Pd4Li4Ge [I4/mmm]
functional: PET-OMat-S (machine-learned potential)
V/N: 14.1 Å^3/atom

Pb3Be2S3Se2 [R-3m]
functional: HISS
density of states within about 0.2 eV of the Fermi energy: 0.044 states/eV per atom

Ru4Ca2Sr2SiGe3 [I4mm]
functional: MACE-MPA-0 (machine-learned potential)
lowest optical phonon frequency at Γ (imaginary shown as negative): 90.51 cm⁻¹

B1 lithium bromide
functional: HSE06@PBE
calculated band-gap energy: 6.29 eV
experimental value: optical gap 7.2 eV (lowest absorption peak)